BiSbSe2Te (space group No. 160), 2D sheet, 1L; r2SCAN+D4; calculated band-gap energy 1.14 eV [experiment: bulk BiSbSe2Te (tetradymite solid solution, R-3m): band gap = 0.3 eV (77 K, scanning tunneling spectroscopy)]
orthorhombic AISe(100) slab, slab thickness = 14.6 Å; HISS; calculated E_g^dir 1.808 eV [experiment: bulk AgInSe2 (chalcopyrite, I-42d): band gap = 1.24 eV (300 K)]